WC predicts that InScO3 (R32) (remark: doubtful: it includes the strain energy of another functional's geometry) has an enthalpy of formation of -2.6 eV atom⁻¹. Measurements on Ti0.5Hf0.5O2 (orthorhombic, Pbcn) find an optical gap of 3.42 eV (film, as deposited, indirect allowed transition, XPS Hf:Ti 0.48:0.52, optical absorption). GW (G0W0@PBE) predicts that ordered Ti0.5Hf0.5O2 (Cmmm) (on the lattice of SnHfO4) has a calculated energy gap of 3.3 eV. Experiment gives unstrained Ca2Nb2O7 (Fd-3m) a volume of 12.56 Å³/atom (diffraction). GGA-PBEsol gives Ca2Nb2O7 (Fd-3m) (-1% biaxial strain in the (110) plane) an average volume per atom of 13 Å³ per atom. GGA-PBEsol gives ordered W0.5Mo0.5Si2 (C2/m) (-1% biaxial strain in the (001) plane) an average volume per atom of 13 Å³ per atom.